Computed values

rutile MnF2 (space group P42/mnm) by PBE+D3 (remark: D3 may have made this false; the highest of several in any direction) → ωLO(Γ) 467 cm-1
Ba2YInTe5 (space group Cmc21) by B3LYP → average volume per atom 39.5 Å3/atom; vs lab value: volume = 35.49 Å³/atom (153 K, diffraction)
orthorhombic lithium gallium selenide by r2SCAN0 → calculated min. direct gap 4.25 eV; vs lab value: band gap = 3.65 eV (single crystal, 298 K)
alpha-tin selenide, based on the r²SCAN-rVV10 crystal structure by HISS → calculated min. direct gap 1.49 eV; vs lab value: smallest direct gap = 1.07 eV (orthorhombic (GeS-type, Pnma), single crystal, 20 K, photoreflectance)